Simulation summary

Calculations on the (010) surface of ordered Hg0.25Zn0.75S in Cm (film 5.8 angstroms in thickness) with PBEsol+D3(BJ) yield a conduction band minimum below the vacuum level of 3.94 eV. With DFT-LDA, we obtain for the (110) surface of SnS in Pnma (film 7.5 angstroms in thickness) (remark: doubtful: it includes the strain energy of another functional's geometry) a surface energy σ of 0.46 J m⁻². Calculations on the (11-20) surface of ordered PbS0.5Se0.5 in R-3m (film 8.6 angstroms in thickness) with HSE06 hybrid DFT yield an ionization potential (IP) of 5.09 eV. With DFT (PBEsol), we obtain for BaHfO2 in R3m an average volume per atom of 19.6 Å³/atom. Calculations on NaAg2SbS4 in I-42m with PET-OMAD-S (machine-learned potential) yield a lowest optical-branch frequency at the BZ center (negative for an imaginary mode) of 33.89 cm^-1. With RPBE+D3, we obtain for the (010) surface of ordered Bi2S1.5Te1.5 in Cm (film 6.3 angstroms in thickness) (remark: doubtful: the cell's symmetry or starting geometry may have kept it from a lower structure) a calculated direct gap E_g,dir of 0.766 eV. In the lab, bulk Bi2S1.5Te1.5 (alloy, R-3m) shows a band gap of 0.2 eV (ARPES at 10-80 K). Calculations on HfIrSi2 in Pmn2_1 with DFT (PBE) yield an average volume per atom of 15.4 Å³/atom. With DFT-LDA, we obtain for the (0001) surface of Mg in R-3m (film 13.0 angstroms in thickness) an electron work function of 3.84 eV. Experimentally, Mg (hcp, P63/mmc) has a work function of 3.84 eV ((0001) face). With PET-OMat-S+D3(BJ) (machine-learned potential), we obtain for a neutral cadmium vacancy in MgCd3Zn4O8 in P3m1 (32-atom cell, chemical potentials of the pure elements) a ΔE_f of 4.78 eV. With PBE0@PBE, we obtain for a sheet of Hf2ZrS6 in C2/m (layer count 2) a calculated band gap of 2.63 eV. Calculations on Ti substituting for In in KInTe2 in I4/mcm (1 in 8) with DFT (PBEsol) yield a net μ_spin per cell of 0.999 Bohr magnetons and a maximum spin magnetic moment on a single atom of 0.694 Bohr magnetons. Calculations on SiC in C2/m with PBE+D3(BJ) yield a cell length a of 3.778 Å, a b-axis lattice constant of 9.657 Å and a c-axis length of 3.144 Å. With DFT-LDA, we obtain for CdBiS2Br in C2/m (remark: doubtful: it includes the strain energy of another functional's geometry) a ΔE_f of -0.71 eV per atom. With DFT (PBE), we obtain for the (010) surface of ZrTi2N3 in Immm (6.5 Å film) an electron work function of 2.73 eV. Calculations on nickel on a lattice site in Pd (1 out of 27) with DFT (PBEsol) yield a ΔE_sub of 0.27 eV. With r2SCAN meta-GGA, we obtain for MgZnCdO3 in Cm (remark: doubtful: it includes the strain energy of another functional's geometry) a ΔE_f of -1.90 eV per atom. With DFT (PBEsol), we obtain for the (010) surface of CoFe in P2_1/m (film 8.0 angstroms in thickness) a net magnetic moment μ of 2.26 μB per atom. Calculations on the (110) surface of MgO (film 6.0 angstroms in thickness) with PBE0@PBE yield an ionization potential (IP) of 6.48 eV. When MgO (Fm-3m) is measured, the ionisation energy is 6.7 eV (MIES). With BLYP, we obtain for the (001) surface of NaCl-type CrTe (film 8.6 angstroms in thickness) a net magnetic moment μ of 2.00 μB per atom. Calculations on CSi2 in P3m1 with DFT-LDA (remark: doubtful: it includes the strain energy of another functional's geometry) yield a ΔE_f of 0.15 eV per atom. Calculations on the (001) surface of B-Ta2O5 in C2/c (film 8.1 angstroms in thickness) with r2SCAN meta-GGA yield a surface energy σ of 1.72 J m⁻². Calculations on the (10-10) surface of AlN (film 13.5 angstroms in thickness) with HSE06+D3(BJ) yield a calculated band gap of 3.92 eV. Experimentally, bulk AlN (wurtzite, P63mc) has a band gap of 6.2 eV (300 K, direct). Calculations on a tellurium-for-chlorine substitution in a sheet of YLuCl6 (1 out of 24) with r2SCAN meta-GGA yield an ionization potential (IP) of 6.81 eV. Calculations on the (0001) surface of alpha-quartz SiO2 in P3_221 (film 7.3 angstroms in thickness) with DFT (PBEsol) yield an ionization potential (IP) of 8.50 eV. In the lab, SiO2 (amorphous) shows an ionisation energy of 9.4 eV. With HSEsol, we obtain for a sheet of GeSb2Se2Te2 in R3m (layer count 2) a calculated band gap of 0.26 eV. With rev-vdW-DF2, we obtain for Pb3Si2C3 in P3m1 an average volume per atom of 17.8 Å³/atom. Calculations on LiGaVS4 in Imma with DFT (PBEsol) yield a ΔE_f of -0.85 eV per atom. With DFT (PBEsol), we obtain for a neutral fluorine self-interstitial in K4PtGeF12 in P-3m1 (36-atom cell, chemical potentials of the pure elements) a ΔE_f of 0.92 eV. Calculations on MgCd3HgTe5 in Imm2 with MACE-MPA-0 (machine-learned potential) (remark: without LO-TO splitting) yield a highest optical phonon frequency at Γ of 236 cm^-1. With r2SCAN meta-GGA, we obtain for a germanium-for-nickel substitution in PtNiCuAl3 in R3m (1 out of 4) a density of states within about 0.4 eV of the Fermi energy of 0.414 states/eV per atom. With DFT-LDA, we obtain for a bismuth-for-germanium substitution in ZrGeO4 in P4/nbm (1 out of 4) a net μ_spin per cell of 0.968 Bohr magnetons and a maximum spin magnetic moment on a single atom of 0.265 Bohr magnetons. With DFT (PBE), we obtain for the (110) surface of MnIrB4 in Pmm2 (film 9.7 angstroms in thickness) (remark: doubtful) a density of states within about 0.2 eV of the Fermi energy of 0.395 states/eV per atom.